1. HfIn3N4 in #221: DFT (PBEsol) bulk modulus B 182 GPa
2. Ta2NiAl3 in #194, pressure: 10 GPa: PBEsol+DMFT calculated electronic band gap 0.00 eV
3. chalcopyrite silver gallium telluride, (110)-plane biaxial strain: -1.5%: HSE06 hybrid DFT average volume per atom 30.4 Å³ per atom; vs experiment: unstrained AgGaTe2 (I-42d): volume = 29.51 Å³/atom (diffraction)
4. TiCo4Pt in #216: EAM (force field) bulk modulus B 205 GPa
5. CaZrGeO5 in #15, (001)-plane biaxial strain: -1.6%: r2SCAN+SOC calculated electronic band gap 4.64 eV
6. Ti3Mo2WGe2Si in #38: HSE06 hybrid DFT density of states N(E) averaged over approximately EF ± 0.4 eV 0.506 states/eV per atom, arithmetic mean of the Voigt and Reuss shear moduli 87.51 GPa, E_VRH 228.6 GPa, frequency of the highest optical mode at Γ in the computed cell 460.1 cm^-1, ΔE_mix vs. P-62m Ti3Mo3Ge2Si and P-62m Ti3W3Ge2Si -1.429 meV per atom, ν (Hill average) 0.306
7. KGeSb in #156: WC lowest optical phonon frequency at Γ (imaginary shown as negative) 88.02 cm^-1
8. ordered Ti3In0.5Ga0.5 in #187: r2SCAN meta-GGA average volume per atom 17.1 Å³ per atom